Simulation summary

InGa (Pm-3m) was studied in PBEsol (remark: without LO-TO splitting), where its ω_max(Γ) equals 106 cm⁻¹.
Within PBEsol, Hf2TiSiO8 (I-4m2) ([110]–[001] shear strain: +2.4%) (remark: without LO-TO splitting) is found to have an ω_max(Γ) of 963 cm⁻¹.
Within GFN1-xTB (tight binding), AlB3N2As2 (P3m1) (remark: without LO-TO splitting) is found to have an ω_max(Γ) of 838 cm⁻¹.
Within PBE, MgCdZnSe3 (P3m1) (same cell size and shape as MgCdZnS3) (remark: without LO-TO splitting) is found to have an ω_max(Γ) of 355 cm⁻¹.
Within PBE, wurtzite MgTe ((0001)-plane biaxial strain: -1%) (remark: without LO-TO splitting) is found to have an ω_max(Γ) of 259 cm⁻¹.
Within RPBE, LiBaAs (P-6m2) ((0001)-plane biaxial strain: +1.2%) (remark: without LO-TO splitting) is found to have an ω_max(Γ) of 350 cm⁻¹.
Within MACE-MPA-0 (machine-learned potential), cubic TiAl3 (remark: without LO-TO splitting) is found to have an ω_max(Γ) of 327 cm⁻¹.
Within SevenNet-l3i5 (machine-learned potential), AgLiTa2O6 (R3) (remark: without LO-TO splitting) is found to have an ω_max(Γ) of 885 cm⁻¹.
Within PW91, ZB GaAs ((001)-plane biaxial strain: -2.4%) (remark: without LO-TO splitting) is found to have an ω_max(Γ) of 268 cm⁻¹. Experimentally, unstrained GaAs (F-43m) has a highest zone-centre phonon of 268.2 cm⁻¹ (far-infrared ellipsometry).
Within r2SCAN, ordered NaTa0.5Nb0.5O3 (P4/mmm) (remark: without LO-TO splitting) is found to have an ω_max(Γ) of 896 cm⁻¹.
zinc-blende AlP (F-43m) (-1% biaxial strain in the (110) plane) was studied in PBEsol (remark: without LO-TO splitting), where its ω_max(Γ) equals 444 cm⁻¹. When unstrained AlP (zincblende, F-43m) is measured, the zone-centre TO phonon is 54.5 meV, or 440 cm⁻¹.
Within PBE, ordered AlP0.5As0.5 (P3m1) (remark: without LO-TO splitting) is found to have an ω_max(Γ) of 404 cm⁻¹.